formula  space group  method  remark  result  expt.
ordered SnTe<sub>0.25</sub>S<sub>0.75</sub>  #221  r²SCAN  -  mass density 5.446 g/cm3; mean distance to the closest neighbouring atom 2.986 Å; unit cell dimension a 5.972 Å; Te–neighbour distance averaged over the 6 closest atoms 2.986 Å; S–neighbour distance averaged over the 6 closest atoms 2.986 Å  -
ordered Cd<sub>0.5</sub>Hg<sub>0.5</sub>Te<sub>0.25</sub>Se<sub>0.75</sub>  #156  GGA-PBEsol  -  mass density 6.841 g/cm3; mean distance to the closest neighbouring atom 2.671 Å; unit cell dimension a 8.791 Å; cell parameter along the c axis 7.186 Å; Te–neighbour distance averaged over the 4 closest atoms 2.796 Å; Se–neighbour distance averaged over the 4 closest atoms 2.660 Å  -
ordered MgTe<sub>0.25</sub>S<sub>0.75</sub>  #221  GGA-PBEsol  -  mass density 3.386 g/cm3; mean distance to the closest neighbouring atom 2.700 Å; unit cell dimension a 5.400 Å; Te–neighbour distance averaged over the 6 closest atoms 2.700 Å; S–neighbour distance averaged over the 6 closest atoms 2.700 Å  -
ordered Sc<sub>0.5</sub>Al<sub>0.5</sub>N  #123  GGA-PBE  -  mass density 4.066 g/cm3; mean distance to the closest neighbouring atom 2.166 Å; Sc–neighbour distance averaged over the 6 closest atoms 2.169 Å; Al–neighbour distance averaged over the 6 closest atoms 2.169 Å  -
La2Mg7Cd  C222  GGA-PBEsol  -  mass density 3.535 g/cm3; mean distance to the closest neighbouring atom 2.994 Å; unit cell dimension a 6.215 Å; b-axis lattice constant 13.49 Å; cell parameter along the c axis 6.280 Å; Cd–neighbour distance averaged over the 5 closest atoms 2.909 Å  -
Na2CuW2O8  P-1  GGA-PBE  -  mass density 6.048 g/cm3; mean distance to the closest neighbouring atom 1.914 Å; unit cell dimension a 5.336 Å; b-axis lattice constant 5.624 Å; cell parameter along the c axis 6.273 Å; Na–neighbour distance averaged over the 5 closest atoms 2.294 Å  -
orthorhombic PdGe  -  GGA-PBEsol  -  mass density 9.396 g/cm3; mean distance to the closest neighbouring atom 2.484 Å; unit cell dimension a 5.716 Å; b-axis lattice constant 3.568 Å; cell parameter along the c axis 6.205 Å; Ge–neighbour distance averaged over the 8 closest atoms 2.657 Å  a = 5.782, b = 3.481, c = 6.259 Å (on the paper's own axes)
zinc-blende GaAs  F-43m  GGA-PBEsol  doubtful  mass density 5.294 g/cm3  density 5.32 g/cm³ (semi-insulating)
Ga<sub>2</sub>Al<sub>3</sub>InP<sub>4</sub>As<sub>2</sub>  #8  r²SCAN  -  mass density 3.824 g/cm3; mean distance to the closest neighbouring atom 2.393 Å; unit cell dimension a 17.30 Å; b-axis lattice constant 3.963 Å; cell parameter along the c axis 7.929 Å; β (conventional cell) 103.3 deg  -
MgPb<sub>4</sub>SnSe<sub>2</sub>S<sub>4</sub>  #6  GGA-PBE  -  mass density 6.621 g/cm3; mean distance to the closest neighbouring atom 2.854 Å; unit cell dimension a 7.294 Å; b-axis lattice constant 4.181 Å; cell parameter along the c axis 10.34 Å; β (conventional cell) 90.03 deg  -
ZrNbN<sub>2</sub>  #123  GGA-PBE  -  mass density 7.704 g/cm3; mean distance to the closest neighbouring atom 2.253 Å; Zr–neighbour distance averaged over the 6 closest atoms 2.253 Å; Nb–neighbour distance averaged over the 6 closest atoms 2.253 Å  -
TiV3Co2Pd2Si4  Pm  GGA-PBEsol  -  mass density 6.939 g/cm3; mean distance to the closest neighbouring atom 2.346 Å; unit cell dimension a 6.056 Å; b-axis lattice constant 3.619 Å; cell parameter along the c axis 7.030 Å; β (conventional cell) 90.25 deg  -
Ta5NbHgSn  Pmm2  GGA-PBE  -  mass density 14.59 g/cm3; mean distance to the closest neighbouring atom 2.720 Å; unit cell dimension a 5.325 Å; b-axis lattice constant 5.331 Å; cell parameter along the c axis 5.280 Å; Nb–neighbour distance averaged over the 14 closest atoms 3.092 Å  -
ordered Mg<sub>0.5</sub>Hg<sub>0.5</sub>Te  #115  GGA-PBEsol  -  mass density 5.882 g/cm3; mean distance to the closest neighbouring atom 2.794 Å; Mg–neighbour distance averaged over the 4 closest atoms 2.784 Å; Hg–neighbour distance averaged over the 4 closest atoms 2.821 Å  -
ordered Zr<sub>0.5</sub>Ti<sub>0.5</sub>Se<sub>1.5</sub>S<sub>0.5</sub>  #38  GGA-PBEsol  -  mass density 4.906 g/cm3; mean distance to the closest neighbouring atom 2.503 Å; unit cell dimension a 3.576 Å; b-axis lattice constant 8.963 Å; cell parameter along the c axis 8.617 Å; S–neighbour distance averaged over the 3 closest atoms 2.446 Å  -
Ti4Ni4SiGe3  Pm  GGA-PBE  -  mass density 6.721 g/cm3; mean distance to the closest neighbouring atom 2.437 Å; unit cell dimension a 6.241 Å; b-axis lattice constant 3.729 Å; cell parameter along the c axis 7.137 Å; β (conventional cell) 90.27 deg  -
ThFePb  #189  r²SCAN  -  mass density 11.71 g/cm3; mean distance to the closest neighbouring atom 2.950 Å; unit cell dimension a 7.690 Å; cell parameter along the c axis 4.111 Å; Fe–neighbour distance averaged over the 9 closest atoms 3.008 Å  -
YRh5  P6/mmm  GGA-PBEsol  -  mass density 10.23 g/cm3; mean distance to the closest neighbouring atom 2.649 Å; unit cell dimension a 5.148 Å; cell parameter along the c axis 4.267 Å; Rh–neighbour distance averaged over the 6 closest atoms 2.590 Å  a = 5.141, c = 4.294 Å (diffraction)
ScInAl<sub>2</sub>O<sub>6</sub>  #146  GGA-PBEsol  -  mass density 4.998 g/cm3; mean distance to the closest neighbouring atom 1.928 Å; unit cell dimension a 5.060 Å; cell parameter along the c axis 13.92 Å; Al–neighbour distance averaged over the 6 closest atoms 1.932 Å  -
ordered Cd<sub>0.75</sub>Zn<sub>0.25</sub>S  #25  GGA-PBE  -  mass density 4.511 g/cm3; mean distance to the closest neighbouring atom 2.463 Å; unit cell dimension a 4.088 Å; b-axis lattice constant 8.217 Å; cell parameter along the c axis 5.817 Å; S–neighbour distance averaged over the 4 closest atoms 2.515 Å  -
Pd<sub>6</sub>TeSe<sub>5</sub>  #155  GGA-PBEsol  -  mass density 8.741 g/cm3; mean distance to the closest neighbouring atom 2.613 Å; unit cell dimension a 6.724 Å; cell parameter along the c axis 16.90 Å; Se–neighbour distance averaged over the 6 closest atoms 2.638 Å; Te–neighbour distance averaged over the 6 closest atoms 2.698 Å  -
GdCo<sub>5</sub>  #191  GGA-PBEsol  not the ground state  mass density 9.453 g/cm3; mean distance to the closest neighbouring atom 2.469 Å; unit cell dimension a 4.842 Å; cell parameter along the c axis 3.910 Å; Co–neighbour distance averaged over the 6 closest atoms 2.407 Å  density 8.8 g/cm³ (CaCu5 type), a = 4.98, c = 3.97 Å (CaCu5 type)
ordered Sc<sub>0.5</sub>Ga<sub>0.5</sub>YN<sub>2</sub>  #6  r²SCAN  -  mass density 4.736 g/cm3; mean distance to the closest neighbouring atom 2.068 Å; unit cell dimension a 5.146 Å; b-axis lattice constant 3.685 Å; cell parameter along the c axis 6.444 Å; β (conventional cell) 90.06 deg  -
ordered Al<sub>0.5</sub>In<sub>0.125</sub>Ga<sub>0.375</sub>N  #81  GGA-PBE  -  mass density 4.846 g/cm3; mean distance to the closest neighbouring atom 1.935 Å; unit cell dimension a 4.538 Å; cell parameter along the c axis 9.052 Å; In–neighbour distance averaged over the 4 closest atoms 2.137 Å; Al–neighbour distance averaged over the 4 closest atoms 1.907 Å  -